Simulation summary

Measurements on WS2 (P63/mmc) find a band gap of 1.35 eV (2H). Calculations on WS2 (space group P63/mmc) with PBE yield a calculated bandgap of 0.9 eV. With PBE, we obtain for Li$_3$InO$_2$ (space group R-3m) (at 7.5 GPa) a cell volume per atom of 14 Å^3/atom. With PBE, we obtain for Pd$_4$GeSi$_3$ (space group Pmc2$_1$) a near-Fermi-level density of states (DOS, window half-width ≈ 0.4 eV) of 0.261 states/eV per atom. As measured, AgBiS2 (phase not stated) has an optical gap of 0.9 eV (reflectivity). Calculations on silver bismuth sulphide (space group R-3m) (R-3m symmetry prior to optimization) with HSE06@PBE yield a calculated bandgap of 1.1 eV.